Simulation summary

formula & symmetry & system & observed & functional & remark & result \\
\hline
Cu$_{2}$MnGa & Fm$\bar{3}$m & AFM ↑↑↓↓ & - & r2SCAN & - & maximum site-projected spin moment 3.826 Bohr magnetons \\
Ni$_{2}$Al$_{3}$ & I4/mmm & - & - & r2SCAN & - & V/N 12.4 Å³ per atom \\
Ca$_{4}$PtAg & C2/c & - & - & r2SCAN & - & density of states N(E) averaged over approximately E$_{F}$ ± 0.4 eV 0.597 states/eV per atom \\
FeCo$_{3}$Pd$_{3}$ & Cm & - & - & EAM (force field) & - & V/N 12.9 Å³ per atom \\
Pt$_{2}$In$_{3}$ & P$\bar{3}$m1 & - & - & PET-OMat-S (machine-learned potential) & - & formation energy from the elements -0.47 eV atom⁻¹ \\
NiPt$_{2}$Cu$_{3}$ & Pmmm & - & - & OFR2 & - & formation energy from the elements -0.09 eV atom⁻¹ \\
scheelite LuNbO$_{4}$ & I4$_{1}$/a & (001) in-plane biaxial strain of +0.8% & - & HSE06 & - & computed electronic band gap 5.46 eV \\
Hf$_{2}$TiSiO$_{8}$ & Cmm2 & ε$_{biax}$ = -3% in the (001) plane, all other strains zero & - & PBEsol & - & frequency of the lowest Γ-point optical mode (negative values denote imaginary frequencies) -91.52 cm-1; ⟨ε$_{∞}$⟩ 5.239; n$_{∞}$ (orientational average) 2.289 \\
In$_{2}$Ni$_{3}$As & R$\bar{3}$m & cell parameters taken from Mg$_{2}$Ni$_{3}$As & - & r2SCAN & - & average nearest-neighbor distance 2.483 Å; mean distance d$_{avg}$ of the 16 nearest atoms from the In site 2.877 Å \\
Y$_{2}$Ir$_{4}$InGe$_{3}$ & P$\bar{4}$m2 & - & - & r2SCAN & - & density of states N(E) averaged over approximately E$_{F}$ ± 0.2 eV 0.540 states/eV per atom \\
CaTiSeO6 & P312 & on the lattice of CaGeSeO6 & - & PBEsol+DMFT & - & maximum dynamically screened moment of a d shell in the paramagnetic state 0.000 Bohr magnetons; highest instantaneous on-site magnetic moment of the d electrons 1.151 Bohr magnetons \\
MnFe2Co2 & Fmm2 & +2.25% shear strain between [010] and [001] & - & SevenNet-0 (machine-learned potential) & doubtful: it relaxed to a cell whose proportions differ from the given one's by over 8% & strain energy E$_{s}$ -13.01 meV per atom; shearing stress -0.373 GPa \\
γ-Mg$_{2}$GeO$_{4}$ & - & - & Mg2GeO4 (spinel, Fd-3m): optical gap = 5.1 eV (film, spectroscopic ellipsometry) & PBE0 & - & computed electronic band gap 5.88 eV \\
HgTa$_{2}$O$_{6}$ & P4$_{2}$/mnm & - & - & LDA & - & computed electronic band gap 2.20 eV \\
K$_{2}$RuO$_{2}$F$_{4}$ & C2/m & - & - & r2SCAN & doubtful & directionally averaged hole effective mass (harmonic mean) 7.118 mₑ \\
PdPtNiTe$_{6}$ & P312 & - & - & PBEsol+DMFT & - & maximum dynamically screened moment of a d shell in the paramagnetic state 0.109 Bohr magnetons; highest instantaneous on-site magnetic moment of the d electrons 1.014 Bohr magnetons; effective mass enhancement 1.084 \\
Y$_{2}$Ag & P$\bar{6}$2m & P = 4 GPa & - & vdW-DF-cx & - & density of states N(E) averaged over approximately E$_{F}$ ± 0.2 eV 0.781 states/eV per atom \\
Pb4S3Se & Pmm2 & - & - & LDA & doubtful: it includes the strain energy of another functional's geometry & formation energy from the elements -0.54 eV atom⁻¹ \\
Cd$_{2}$Ga$_{2}$O$_{5}$ & R3m & applied [0001]–[11$\bar{2}$0] shear of +5.4% & - & r2SCAN & - & strain energy E$_{s}$ 2.305 meV per atom; shearing stress 1.061 GPa \\
Rh4Zn3Sb & I4/mmm & - & - & r2SCAN & - & V/N 14.1 Å³ per atom \\
Sr$_{2}$CoVO$_{6}$ & Fm$\bar{3}$m & - & - & LDA & without LO-TO splitting & top zone-centre optical mode 810 cm-1 \\
orthorhombic GeSe & - & -1.5% uniaxial deformation along [010] & - & r2SCAN+rVV10 & - & distance from selenium to the furthest atom in its first coordination sphere 2.560 Å; average transverse strain 0.839 % \\
Hg$_{2}$Mg$_{4}$SeTe$_{5}$ & P3m1 & - & - & PBEsol & - & formation energy from the elements -0.64 eV atom⁻¹ \\
RhIn$_{3}$ & Pnma & - & - & r2SCAN & - & density of states N(E) averaged over approximately E$_{F}$ ± 0.4 eV 0.397 states/eV per atom; energy per atom referenced to the P42/mnm structure 25.11 meV per atom \\
Pd4Cu5 & C2/m & on the lattice of Pd4Ag5 & - & r2SCAN & - & reflectance R at λ = 589 nm 58.74 %; n(589 nm) 2.080; extinction coefficient at 589 nm 3.268; n(193 nm) 1.019; extinction coefficient at 193 nm 1.379 \\
BaAuBiSe$_{3}$ & P2$_{1}$/m & - & - & PET-OMat-S (machine-learned potential) & without LO-TO splitting & top zone-centre optical mode 177 cm-1 \\
Rh$_{4}$AuMg$_{3}$ & I4$_{1}$/amd & P = 5 GPa & - & LDA & - & density of states N(E) averaged over approximately E$_{F}$ ± 0.4 eV 0.839 states/eV per atom \\
HfSnS$_{2}$Te$_{2}$ & P$\bar{3}$m1 & - & - & HSE06+D3(BJ) & - & computed electronic band gap 0.00 eV \\
Hf$_{3}$Zr$_{3}$PtSb$_{2}$ & P$\bar{6}$2m & (0001) in-plane biaxial strain of -1% & - & optB88-vdW & - & density of states N(E) averaged over approximately E$_{F}$ ± 0.2 eV 0.725 states/eV per atom \\
Cu2HgIn2Se5 & Cm & - & - & r2SCAN & - & formation energy from the elements -0.49 eV atom⁻¹ \\
In2Al3AsP4 & R3m & - & - & HSE06 & - & computed electronic band gap 1.46 eV \\
Ag & - & - & volume = 17.05 Å³/atom (293 K, diffraction) & HSE06 & - & V/N 17.7 Å³ per atom \\